Calculated properties

BaZrN2 (barium zirconium nitride) in I-42d
functional: HSE
density: 5.520 g/cm³
mean distance to the nearest neighbour: 2.241 Å
lattice constant a: 5.971 Å
lattice constant c: 8.660 Å
mean distance from the Zr site to its 4 nearest neighbours: 2.071 Å

Al4GeHfO10 in Amm2
functional: r²SCAN
hole mass (harmonic mean over directions): 1.312 m_e

Cs2TiF6 in P-3m1
functional: r²SCAN
remark: without LO-TO splitting
highest zone-center phonon: 588 cm-1

MgPb4S5 in R3m
functional: PET-OMAD-S (machine-learned potential)
lowest optical phonon at the zone centre (negative if imaginary): -32.12 cm⁻¹

ScHfP2 (scandium hafnium phosphide) in R-3m
functional: PET-OMAD-S (machine-learned potential)
shear modulus (Hill average): 70.06 GPa
Young's modulus (Hill average): 177.4 GPa
elastic constant C11: 215.0 GPa
elastic constant C12: 65.16 GPa
elastic constant C13: 97.66 GPa
elastic constant C33: 185.8 GPa

MnGa intermetallic in Cmcm, +2.4% shear strain between [100] and [010]
functional: PBEsol+DMFT
largest lasting moment of a d shell in the paramagnet: 3.134 μB
largest instantaneous moment of a d shell: 3.381 μB

NbV2C (niobium vanadium carbide) in Cmcm
functional: r²SCAN
volume: 12 Å³/atom

Zr2MnVPt4 intermetallic in Cmmm
functional: GGA-PBEsol
remark: doubtful
longitudinal speed of sound in a polycrystal: 4.621 km/s
transverse speed of sound in a polycrystal: 2.443 km/s
elastic Debye temperature: 324.6 K

SrYRu2Si2 (strontium yttrium ruthenium silicide) in P4mm
functional: BEEF-vdW
volume: 21 Å³/atom

PtNiGeSi in Pmm2, at 5 GPa
functional: SOGGA
lowest optical phonon at the zone centre (negative if imaginary): 141.4 cm⁻¹

AgAu2TeSe3I in Cm
functional: rev-vdW-DF2
remark: doubtful: it relaxed to a cell whose proportions differ from the given one's by over 8%
lowest optical phonon at the zone centre (negative if imaginary): 16.72 cm⁻¹

B19 WIr, -2.25% biaxial strain in the (010) plane
functional: vdW-DF2
lowest optical phonon at the zone centre (negative if imaginary): 90.25 cm⁻¹

ScPtLi2 intermetallic in P4/mmm, at 10 GPa
functional: mBEEF
density of states within about 0.2 eV of the Fermi level: 0.582 states/eV per atom
mean Fermi velocity: 4.113 10⁵ m/s

Al2RuPd intermetallic in Fm-3m, on the lattice of Hf2RuPd
functional: MS2
remark: doubtful
mean Fermi velocity: 3.963 10⁵ m/s

InAl4P2N3 in R3m
functional: PET-OMat-S (machine-learned potential)
volume: 15 Å³/atom

Ti2Mo intermetallic in Cmcm
functional: rev-vdW-DF2
density of states within about 0.2 eV of the Fermi level: 1.327 states/eV per atom

BaHfBi2 intermetallic in R-3m, +2% biaxial strain in the (0001) plane
functional: r²SCAN
lattice constant a: 4.546 Å
lattice constant c: 23.46 Å
density: 8.705 g/cm³
mean distance to the nearest neighbour: 3.172 Å
shortest distance from Ba to its first shell of neighbours: 3.519 Å
longest distance from Ba to its first shell of neighbours: 3.519 Å

H2GaBr5 in P1
functional: r2SCAN+rVV10
remark: doubtful: it includes the strain energy of another functional's geometry
formation energy: -0.8 eV/atom

hcp iron
functional: MEAM (force field)
remark: without LO-TO splitting
highest zone-center phonon: 257 cm-1

PbSnSeTe in P2_1/m
functional: GGA-PBEsol
formation energy: -0.4 eV/atom

chromium(III) chloride in R-3c
functional: mTASK
magnetic moment: 0.0 μB/atom
measured: CrCl3 (rhombohedral low-temperature phase, R-3): saturation moment per atom = 0.75 μB (in a saturating field, 2 K, magnetization)

ordered Sc0.6Ga0.4N in C2/m
functional: GGA-PBEsol
transverse speed of sound in a polycrystal: 4.713 km/s
elastic Debye temperature: 712.6 K

CaPdCuP2 in I-4m2
functional: r²SCAN
volume: 16 Å³/atom

ruthenium tetroxide in C2/c, at 3 GPa
functional: MACE-MPA-0+D3(BJ) (machine-learned potential)
lowest optical phonon at the zone centre (negative if imaginary): 68.24 cm⁻¹

B2NP in P-4m2, -1.5% biaxial strain in the (110) plane
functional: PBEsol on HSE06 bands with spin–orbit coupling
remark: doubtful: the k-mesh, or the interpolation on it, may be too coarse
electron mobility at 300 K (mean over directions): 474.0 cm²/(V s)
electron mobility at 300 K (in the strained plane, on average): 380.9 cm²/(V s)
electron mobility at 300 K (normal to the strained plane): 660.1 cm²/(V s)
hole mobility at 300 K (mean over directions): 478.2 cm²/(V s)
hole mobility at 300 K (in the strained plane, on average): 402.4 cm²/(V s)
hole mobility at 300 K (normal to the strained plane): 629.9 cm²/(V s)

beryllium selenide in P-3m1, on the lattice of BeS
functional: r2SCAN+D3(BJ)
calculated smallest direct gap: 4.675 eV
measured: unstrained BeSe (zincblende, F-43m): smallest direct gap = 5.5 eV (direct gap at zone centre)

Cu2SnGeTe4 in I-42m
functional: HSE
remark: doubtful
calculated smallest direct gap: 1.172 eV

Lu2SiSe in P4/mmm
functional: PET-OMat-S (machine-learned potential)
bulk modulus: 76 GPa

strontium aluminate in Fd-3m
functional: GGA-PBEsol
elastic constant C44: 64.93 GPa
Poisson's ratio (Hill average): 0.400

double perovskite strontium aluminum tantalate, +1.2% uniaxial strain along [001]
functional: ωB97X
calculated smallest direct gap: 10.36 eV
energy relative to the unstrained cell: 1.083 meV/atom
uniaxial stress, positive in tension: 2.579 GPa

Sr2Ni4SiGe3 in Amm2
functional: r²SCAN
density of states within about 0.4 eV of the Fermi level: 0.588 states/eV per atom
highest zone-centre vibration of the computed cell: 351.6 cm⁻¹
energy of mixing from SrNi2Si2 and SrNi2Ge2 in the I4/mmm structure: -2.005 meV/atom

BeZnSe2 in R3m, +2% uniaxial strain along [0001]
functional: PBEsol on HSE06 bands with spin–orbit coupling
electron mobility at 300 K (mean over directions): 324.1 cm²/(V s)
electron mobility at 300 K (along the stress): 368.3 cm²/(V s)
electron mobility at 300 K (across the stress, on average): 302.0 cm²/(V s)
hole mobility at 300 K (mean over directions): 122.4 cm²/(V s)
hole mobility at 300 K (along the stress): 46.59 cm²/(V s)
hole mobility at 300 K (across the stress, on average): 160.3 cm²/(V s)